With r²SCAN+rVV10, we obtain for Y4Sb3Te5 [P-42m] a bulk modulus K of 67 GPa.

Calculations on SrLa3Te4 [Pm-3m] with r²SCAN yield a bulk modulus K of 52 GPa.

With r²SCAN, we obtain for Ca4ZnSi7 [C2] a bulk modulus K of 66 GPa.

With r²SCAN, we obtain for wolframite-type ScNbO4 [P2/c] a bulk modulus K of 180 GPa.

With r²SCAN+rVV10, we obtain for RbHfNOF6 [P3m1] a bulk modulus K of 23 GPa.

Calculations on BP3O6N2 [P1] with r²SCAN yield a bulk modulus K of 61 GPa.

With r²SCAN, we obtain for α-phosphorus(V) nitride [C2/c] a bulk modulus K of 153 GPa. Experiment gives P3N5 (Imm2) a bulk modulus of 116 GPa (powder, synchrotron XRD in a diamond anvil cell to 32.6 GPa).

With r²SCAN, we obtain for SrMg2Si2O7 [Cmcm] a bulk modulus K of 96 GPa.

With r²SCAN, we obtain for Y2SbO4(AsO4) [P2/c] a bulk modulus K of 151 GPa.

Calculations on bismuth vanadium tetraoxide [P21/c] with r²SCAN+U yield a bulk modulus K of 46 GPa. In experiments on BiVO4 (C2/c), the bulk modulus is 150 GPa.

With r²SCAN, we obtain for 2H-barium nickel trioxide a bulk modulus K of 99 GPa.

With r²SCAN+rVV10, we obtain for MgB2N2 [R-3m] a bulk modulus K of 262 GPa.